Crystal  Space group  System  Functional  Calculated bandgap energy [eV]  experiment
IrRu2  Immm  -  r2SCAN+SOC  0.0  -
NaCuC2  P4/mmm  uniaxially strained by -1% along [100]  HSE06  2.0  -
Nb4CoIr3  I4/mmm  -  r2SCAN  0.0  -
B2NP  P-4m2  -  HSE06  2.2  -
AlBP2  Cm  -  HSE12s  1.3  -
BaCu2In  Pmma  -  AM05  0.0  -
In4Ga2Sb5As  P3m1  -  r2SCAN+rVV10  0.0  -
TaAg2In  P2/m  -  BEEF-vdW  0.0  -
Nb2Mn3Si  R-3m  -  HSE06  0.0  -
Bi2OS2  P4/nmm  +3% biaxial strain in the (001) plane  LAK  1.4  unstrained Bi2OS2 (tetragonal layered, CeOBiS2 type, P4/nmm): band gap = 0.99 eV (powder, diffuse reflectance)
Co2Cu2Al  I4/mmm  -  HSE06  0.0  -
Ge2Si  I-4m2  shear strain of +1.5% between the [001] and [110] directions  PBEsol+SOC  0.3  -